We ran PBEsol on the (001) face of orthorhombic NiSi [Pnma] (t_film = 11.2 Å) (remark: doubtful: it includes the strain energy of another functional's geometry) and found that its surface energy per unit area is 2.13 J m⁻².
When the point defect Ga_Ge (next to 2 S and 1 Se) in monoclinic ordered GeS0.5Se0.25Te0.25 [Pm] (25% Ga-doped) is calculated with r2SCAN+rVV10, the ⟨dNN⟩ (dopant site, 3-fold coordination) is 2.508 Å and the relative variation of the volume per atom is -2.846 %.
When orthorhombic Cu2Y [Imma] is calculated with MACE-MPA-0 (machine-learned potential), the V/N is 18.2 Å^3/atom. Experimentally, Cu2Y (Imma) has a volume of 18.07 Å³/atom (diffraction).
We ran PBEsol on triclinic ordered Sn0.25Ge0.125Si0.625 [P1] and found that its heat of formation is 0.10 eV per atom.
We ran MACE-MPA-0 (machine-learned potential) on trigonal B3N2P [P3m1] and found that its bulk modulus is 260 GPa.
We ran optB86b-vdW on the (110) surface of LiIrGa2 [Fm-3m] (8.5 Å film) and found that its computed electronic band gap is 0.00 eV. Experiment gives bulk LiIrGa2 (Fm-3m) a band gap of 0 eV (a metal, no gap).
We ran rSCAN on the (100) face of tetragonal Ga3AsSb2 [I-4m2] (t_film = 8.4 Å) and found that its CBM depth below vacuum is 4.15 eV.
We ran PBE+D3(BJ) on rhombohedral BiSbSe2Te [R3m] and found that its V/N is 28.9 Å^3/atom.
When the point defect Sb_Si (site 1 of 2) in tetragonal ordered Hf0.5Zr0.5SiO4 [I-4m2] (1 of 6 replaced) is calculated with RPBE (remark: doubtful: it includes the strain energy of another functional's geometry), the energy of substitution is 7.67 eV.
We ran PBE on W4Ni [Fmmm] and found that its N(E) within ~0.4 eV of EF is 0.576 states/eV per atom.
We ran MS2 on the point defect Ga_Si (site 3 of 3) in orthorhombic Si5C3Ge2 [Imm2] (10% Ga-doped) (remark: doubtful) and found that its N(E) within ~0.4 eV of EF is 0.108 states/eV per atom.
When the (010) face of monoclinic AlCuAg2 [Cm] (t_film = 4.4 Å) is calculated with PBEsol, the computed electronic band gap is 0.00 eV.